{"formula": "triclinic Bi2Sb4Se9", "sg": "P-1", "xc": "B1WC", "calculated smallest direct gap [eV]": 0.638}
{"formula": "triclinic CH3N3O2Se", "sg": "P-1", "case": "+0.8% (010) biaxial strain", "xc": "r2SCAN+D3(BJ)", "remark": "doubtful", "hole mass (harmonic mean over directions) [m_e]": 3.712}
{"formula": "Ga4Al3InAs6Sb2", "sg": "Cm", "case": "-1.2% uniaxial strain along [100]", "xc": "r2SCAN", "calculated band gap [eV]": 0.54}
{"formula": "Cd2ZnSb2", "sg": "P3m1", "xc": "optB88-vdW", "density of states within about 0.2 eV of the Fermi level [states/eV per atom]": 0.294}
{"formula": "tetragonal CoMn", "sg": "P4/mmm", "case": "same cell size and shape as IrMn", "xc": "HSE06", "remark": "doubtful", "shear modulus (Hill average) [GPa]": 51.74, "Young's modulus (Hill average) [GPa]": 126.8, "Poisson's ratio (Hill average)": 0.226, "longitudinal speed of sound in a polycrystal [km/s]": 4.726, "transverse speed of sound in a polycrystal [km/s]": 2.813, "elastic Debye temperature [K]": 380.6}
{"formula": "SrK6F8", "sg": "R-3", "xc": "PET-MAD-S 1.6 (machine-learned potential)", "formation energy [eV per atom]": -3.11}
{"formula": "Zr2SnS2Se4", "sg": "P3m1", "xc": "MS-PBEl", "remark": "doubtful: it includes the strain energy of another functional's geometry", "formation energy [eV per atom]": -1.05}
{"formula": "tetragonal LiHg2AlSe4", "sg": "I-42m", "xc": "OFR2", "remark": "doubtful: it includes the strain energy of another functional's geometry", "formation energy [eV per atom]": -0.67}
{"formula": "rhombohedral PbHfS3", "sg": "R-3c", "xc": "LMBJ", "calculated band gap [eV]": 1.88}
{"formula": "Pb4HgO5", "sg": "I4/m", "xc": "LDA", "calculated smallest direct gap [eV]": 0.893}
{"formula": "In6WO12", "sg": "R-3", "case": "+1.2% uniaxial strain along [0001]", "xc": "HSE06@PBE", "calculated band gap [eV]": 3.51}
{"formula": "Mn3CdO4", "sg": "Pmmm", "xc": "PBEsol", "remark": "not the ground state", "formation energy [eV per atom]": -1.15}
{"formula": "tetragonal K3OsS4", "sg": "I4/mmm", "xc": "LDA", "density of states within about 0.2 eV of the Fermi level [states/eV per atom]": 0.836, "largest spin moment on one atom [μB]": 0.000}
{"formula": "rhombohedral CuTiNS", "sg": "R-3m", "case": "at p = 16 GPa", "xc": "HSE06", "calculated smallest direct gap [eV]": 1.567}
{"formula": "Mg2SiO4", "sg": "Fd-3m", "xc": "TPSS", "volume [Å³ per atom]": 9.5, "measured": "volume = 9.36 Å³/atom (diffraction)"}
{"formula": "rhombohedral Ca2BiSbO6", "sg": "R-3", "xc": "MACE-MPA-0 (machine-learned potential)", "volume [Å³ per atom]": 14.5}